Computed values

ordered InP₀.₄As₀.₂Sb₀.₄ (#160) by DFT (PBEsol) → formation energy from the elements -0.11 eV atom⁻¹
FeRuSiZr (#216) by RPA@r2SCAN → formation energy from the elements -0.54 eV atom⁻¹
Al₂Au₂CuTi₂Zn (#115) by hybrid DFT (HSE06) → formation energy from the elements -0.32 eV atom⁻¹
Ta₂V₂W₃ (#166) by DFT (r2SCAN) → formation energy from the elements -0.05 eV atom⁻¹
AgAu₂SrZn₂ (#164) by DFT (r2SCAN) → formation energy from the elements -0.45 eV atom⁻¹
Li2ZrO3 (Cmmm) by DFT (r2SCAN) (remark: doubtful: the cell isn't fully relaxed) → formation energy from the elements -3.02 eV atom⁻¹; vs expt.: Li2ZrO3 (C2/c): formation enthalpy -1777 kJ/mol (298.15 K, isoperibol solution calorimetry)
AlNbPd₂ (#123) by r2SCAN+SOC (remark: doubtful: it includes the strain energy of another functional's geometry) → formation energy from the elements -0.63 eV atom⁻¹
AgHf₂Mo (#225) by DFT (PBEsol) → formation energy from the elements -0.06 eV atom⁻¹
InGaAl2SbAs3 (Cm) by hybrid DFT (HSE06) → formation energy from the elements -0.41 eV atom⁻¹
F₆InThTl (#174) by DFT (r2SCAN) → formation energy from the elements -3.29 eV atom⁻¹
PdSbSe (#31) by PET-MAD-S 1.6 (machine-learned potential) → formation energy from the elements -0.41 eV atom⁻¹
Pb2SiGe3 (P3m1) by r2SCAN+rVV10 → formation energy from the elements 0.28 eV atom⁻¹